DFT results

| Compound | Symmetry | Case | Theory | Remark | Result | lab value |
|---|---|---|---|---|---|---|
| Sr$_{2}$Mg$_{3}$O$_{5}$ | Immm | [001] axis strained uniaxially by -0.8% | rigid-ion Morse (force field) | without LO-TO splitting | ω$_{max}$(Γ) 641 cm-1 | - |
| HfSn$_{3}$S$_{6}$Se$_{2}$ | C2/m | - | B3PW91 | - | theoretical E$_{gap}$ 1.57 eV | - |
| InB$_{4}$P$_{4}$Sb | I$\bar{4}$ | - | r2SCAN | - | theoretical E$_{gap}$ 1.25 eV | - |
| SiC$_{2}$N$_{4}$ | Pn$\bar{3}$m | at 2 GPa | r2SCAN | - | static relative permittivity 4.5 | - |
| AgZnInTe2Se | P1 | - | HLE17 | doubtful | harmonic mean of the directional hole effective masses 0.839 mₑ | - |
| ZrO$_{2}$ | Pca2$_{1}$ | biaxial ε$_{∥}$ = -0.5%, (010) plane | HSE06 | - | theoretical direct band gap 5.660 eV | unstrained ZrO2 (monoclinic, P21/c): smallest direct gap 5.3 eV (electron energy loss spectroscopy) |
| Hf$_{2}$Pd | I4/mmm | - | PBEsol | - | E$_{f}$ -0.52 eV per atom | - |
| PdPtAl4 | P4/mmm | - | PBEsol | - | maximum zone-centre vibrational frequency of the computational cell 322.7 cm-1; ΔH$_{mix}$ relative to PdAl$_{2}$ (Fm$\bar{3}$m) and PtAl$_{2}$ (Fm$\bar{3}$m) 1.764 meV/atom | - |
| Zr$_{2}$Ag$_{3}$ | P4/nmm | - | MACE-MPA-0 (machine-learned potential) | - | E$_{f}$ -0.07 eV per atom | - |
| Mg$_{2}$Si | Fm$\bar{3}$m | [001] axis strained uniaxially by +2.4% | HSE06 | - | theoretical density 1.968 g/cc; mean NN distance 2.760 Å; shortest bond length from Mg to its first coordination sphere 2.760 Å; maximum distance from Mg to its first-shell neighbors 2.760 Å; mean transverse strain ε$_{trans}$ -0.356 % | unstrained Mg2Si (Fm-3m): density 2 g/cm³ (293 K, approximate value) |
| Cd$_{2}$Zn$_{2}$STe$_{3}$ | Amm2 | - | PBEsol | - | E$_{f}$ -0.43 eV per atom | - |
| CoCu$_{5}$ | Cmmm | lattice fixed to that of PdCu$_{5}$ | EAM (force field) | without LO-TO splitting | ω$_{max}$(Γ) 252 cm-1 | - |
| BaSr2AlO | P4/mmm | - | optB86b-vdW | - | average volume per atom 28.6 Å³/atom | - |
| Co4ZrTaSi4 | Cmmm | - | PBEsol | - | B$_{0}$ 216 GPa | - |
| CsCl-type RuAl | - | [111] axis strained uniaxially by -3% | PBEsol | - | density of states within about 0.2 eV of the Fermi energy 0.754 states/eV per atom; average Fermi velocity 5.774 10⁵ m/s; direction-averaged Drude plasma frequency 7.984 eV; intraband plasma frequency ω$_{p}$ (E ∥ ab) 7.930 eV; ħω_p,c 8.091 eV; ⟨ρλ⟩ (orientational average) 5.500 10⁻¹⁶ Ω m² | - |
| NiMoF$_{6}$ | R$\bar{3}$ | - | WC | - | average volume per atom 12.7 Å³/atom | - |
| Li$_{3}$TaSSe$_{3}$ | R3m | - | LDA | doubtful: it includes the strain energy of another functional's geometry | E$_{f}$ -1.01 eV per atom | - |
| IrPt$_{2}$Al$_{2}$ | P$\bar{3}$m1 | at 20 GPa | PBEsol | - | average volume per atom 13.8 Å³/atom | - |
| Hg3ZnSe2STe | Cm | - | TPSSh | doubtful: it includes the strain energy of another functional's geometry | ΔH$_{mix}$ relative to Hg$_{3}$ZnS$_{3}$Te (R3m) and Hg$_{3}$ZnSe$_{3}$Te (R3m) 1.834 meV/atom | - |
| LiIrSSe | R3m | - | MACE-MPA-0 (machine-learned potential) | without LO-TO splitting | ω$_{max}$(Γ) 525 cm-1 | - |
| LaAlSe$_{2}$ | P2$_{1}$/m | - | r2SCAN | - | theoretical density 5.479 g/cc; mean NN distance 2.679 Å; a-axis lattice constant 6.022 Å; unit-cell edge length b 4.164 Å; lattice parameter c 8.341 Å; β angle of the conventional unit cell 110.2 degrees | - |
| PtRhAl$_{2}$ | I4/mmm | - | vdW-DF2 | without LO-TO splitting | ω$_{max}$(Γ) 284 cm-1 | - |
| AuCuZn$_{2}$ | Pmmn | - | r2SCAN+SOC | - | density of states within about 0.4 eV of the Fermi energy 0.259 states/eV per atom | - |
| TaTi$_{2}$AlB | P4/mmm | - | HSEsol | - | density of states within about 0.2 eV of the Fermi energy 0.418 states/eV per atom; G$_{H}$ 114.4 GPa; Young's modulus E in the Hill approximation 280.2 GPa; elastic stiffness coefficient c$_{11}$ 365.3 GPa; elastic stiffness coefficient c$_{12}$ 52.44 GPa; elastic stiffness coefficient c$_{13}$ 70.01 GPa | - |
| Pb$_{2}$Ge$_{3}$C | Imm2 | lattice fixed to that of Sn$_{2}$Ge$_{3}$C | MS-PBEl | doubtful | density of states within about 0.2 eV of the Fermi energy 0.177 states/eV per atom | - |
| K$_{2}$NaInI$_{4}$ | P2/m | [010] axis strained uniaxially by +1.5% | PBEsol | - | average volume per atom 40.1 Å³/atom | - |
| CoPt$_{2}$ | Immm | lattice fixed to that of RhPt$_{2}$ | r2SCAN | - | min. optical phonon freq. at Γ (imag. as negative) 88.54 cm-1 | - |
| Ti$_{2}$ZnGa | P4/mmm | - | SevenNet-0 (machine-learned potential) | - | average volume per atom 15.4 Å³/atom | - |
| NbZn$_{2}$Mg | P4/mmm | - | r2SCAN | - | E$_{f}$ -0.08 eV per atom | - |
| ZnIr$_{2}$Ga | Fm$\bar{3}$m | - | MACE-MPA-0 (machine-learned potential) | - | average volume per atom 14.0 Å³/atom | - |
| SrCaNI | P$\bar{3}$m1 | - | PBEsol | - | B$_{0}$ 51 GPa | - |
| ordered AlP$_{0.6}$As$_{0.4}$ | R3m | - | PBEsol | - | average volume per atom 21.4 Å³/atom | - |